First-principles data

Task: estimate the HSE06@PBE result for hafnium silicate (space group I4$_{1}$md).
Answer: computed band gap 5.09 eV
Measurements on HfSiO4 (amorphous) find a band gap of 6.0 eV.

Task: estimate the GGA-PBEsol result for Cu1 Ni2 Sn1 (space group Amm2) (P = 6 GPa).
Answer: density of states within about 0.2 eV of the Fermi level 0.598 states/eV per atom

Task: estimate the MS2 result for AgCu5Sn2 (space group Pm) (remark: doubtful: it includes the strain energy of another functional's geometry).
Answer: energy of formation -0.01 eV per atom

Q: What does PBEsol+D3 give for In3PAsSb (space group Imm2) (+1.5% biaxial strain in the (001) plane)?
A: The energy relative to the unstrained cell is 2.701 meV/atom and the mean in-plane stress, positive in tension is 0.946 GPa.

Task: estimate the optB88-vdW result for Sb2 Se1 Te1 (space group P3m1).
Answer: energy of formation -0.15 eV per atom

Task: estimate the DFT-LDA result for Mo1 P3 Ta1 W1 (space group P3m1) (uniaxial [0001] strain of +1.5%) (remark: doubtful: the k-mesh, or the interpolation on it, may be too coarse).
Answer: density of states within about 0.2 eV of the Fermi level 0.437 states/eV per atom

Q: What does rigid-ion Morse (force field) give for scandium aluminate (space group R32) (R3 configuration, 43% heteroatomic pairs)?
A: The volume is 10.1 Å³ per atom.
As measured, ScAlO3 (Pnma) has a volume of 9.30 Å³/atom (293 K, diffraction).

Q: What does GGA-PBE give for C1 Si1 W2 (space group R-3m)?
A: The density of states within about 0.2 eV of the Fermi level is 0.557 states/eV per atom and the mean Fermi velocity is 4.988 10⁵ m/s.

Task: estimate the PET-OMat-S (machine-learned potential) result for Ge6 Ni7 Ti4 (space group Im-3m) (remark: without LO-TO splitting).
Answer: top optical phonon 279 cm⁻¹

Task: estimate the PET-OMat-S (machine-learned potential) result for TiNiGeV (space group Pmn21).
Answer: shear modulus (Hill average) 46.64 GPa, Young's modulus (Hill average) 126.5 GPa, Poisson's ratio (Hill average) 0.356, longitudinal speed of sound in a polycrystal 5.510 km/s, transverse speed of sound in a polycrystal 2.608 km/s and elastic Debye temperature 363.1 K

Task: estimate the GGA-PBE result for PbSi3O8 (space group Immm).
Answer: computed smallest direct gap 2.046 eV

Task: estimate the LDA (VWN) result for H1 Si3 (space group P-3m1) (under biaxial strain of +2% in the (0001) plane, other dimensions fixed).
Answer: computed smallest direct gap 0.951 eV